Si2Sb2TeSe5 (P1) by HSE06+D3(BJ) -> volume 26 A^3/atom
LaZrPd2Ge2 (P-3m1) by optPBE-vdW -> volume 21 A^3/atom
ZnSn₅ intermetallic (Cmmm, no. 65) by r2SCAN meta-GGA (remark: doubtful: it relaxed to a cell whose proportions differ from the given one's by over 8%) -> volume 26 A^3/atom
ScHfZr₃ intermetallic (Cm, no. 8) by r2SCAN meta-GGA -> volume 23 A^3/atom
HgSe (mercury selenide) (Cmc2₁, no. 36) by SevenNet-0+D3(BJ) (machine-learned potential) -> volume 30 A^3/atom [measured: HgSe (F-43m): volume = 28.07 Å³/atom (diffraction)]
ScO₂ (scandium oxide) (P-1, no. 2), +1% [001] uniaxial strain by DFT (PBEsol) -> volume 11 A^3/atom
Rh₃Ru intermetallic (Pm-3m, no. 221) by OFR2 -> volume 14 A^3/atom
BaSr₃Ni₄Si₄ (barium strontium nickel silicide) (I4mm, no. 107), under 1 GPa by N12 -> volume 22 A^3/atom
TiNb5 (Cmmm), at 7.5 GPa by SevenNet-l3i5 (machine-learned potential) -> volume 17 A^3/atom
Sr₂Ca₂Zn₂P₂BiSb (Cm, no. 8) by PET-OMAD-S (machine-learned potential) -> volume 26 A^3/atom
Li₂PbGeS₄ (I-42m, no. 121), +2.4% [001] uniaxial strain by PET-OMAD-S (machine-learned potential) -> volume 20 A^3/atom
TiO₂-II by GFN1-xTB (tight binding) -> volume 9 A^3/atom [measured: TiO2 (P42/mnm): volume = 10.40 Å³/atom (diffraction)]
Ta3InC (Cmcm) by HSE03 -> volume 16 A^3/atom
rhombohedral Sb (R-3m), +1.5% biaxial strain in the (10-10) plane by r2SCAN meta-GGA -> volume 32 A^3/atom [measured: unstrained Sb (R-3m): volume = 29.99 Å³/atom (78 K, diffraction)]
TiGaSb (titanium gallium antimonide) (P4/nmm, no. 129) by r2SCAN+SOC -> volume 19 A^3/atom
RbNa2H3 (Immm), +0.75% uniaxial strain along [001] by DFT (PBEsol) -> volume 18 A^3/atom
MgGa₂Te₄ (magnesium gallium telluride) (P-42m, no. 111) by HSE06 hybrid DFT -> volume 32 A^3/atom
LaSeS (Cm, no. 8) by r2SCAN+SOC -> volume 28 A^3/atom
MnGaGe (P4/nmm), -1.6% uniaxial strain along [100] by MACE-MPA-0 (machine-learned potential) -> volume 15 A^3/atom
In₄SSe₃Te₂ (R3m, no. 160) by rVV10 -> volume 28 A^3/atom
ScGaAl₂N₄ (scandium gallium aluminum nitride) (Cmmm, no. 65), +0.75% [100] uniaxial strain by TM -> volume 9 A^3/atom
Al₂O₃ (aluminum oxide) (R3m, no. 160) by WC -> volume 9 A^3/atom [measured: Al2O3 (R-3c): volume = 8.47 Å³/atom (diffraction)]
RbReCl₆ (rubidium rhenium chloride) (R-3, no. 148), -0.5% (10-10) biaxial strain by SevenNet-0 (machine-learned potential) -> volume 30 A^3/atom
Cd₄PbS₄Se (R3m, no. 160) by PET-MAD-S 1.6 (machine-learned potential) -> volume 28 A^3/atom
MoGaO₄ (molybdenum gallium oxide) (Cmmm, no. 65) by DFT-LDA -> volume 10 A^3/atom
Mg₂CdHg₄Te₇ (magnesium cadmium mercury telluride) (R3m, no. 160) by r2SCAN meta-GGA -> volume 35 A^3/atom
YSc2InN4 (I-4m2) by MACE-MPA-0 (machine-learned potential) -> volume 13 A^3/atom
LiHfRhSn (F-43m) by vdW-DF3-opt1 -> volume 16 A^3/atom
spinel ZnGa₂O₄ (Fd-3m, no. 227) by r2SCAN meta-GGA -> volume 10 A^3/atom
Mo₂Ir intermetallic (P-6m2, no. 187) by r2SCAN meta-GGA -> volume 15 A^3/atom
TaRu2In (Fm-3m) by DFT (PBEsol) -> volume 16 A^3/atom
Hf₂ZrN (hafnium zirconium nitride) (Cmmm, no. 65), +2.4% [010] uniaxial strain by rMS-RPBEl -> volume 18 A^3/atom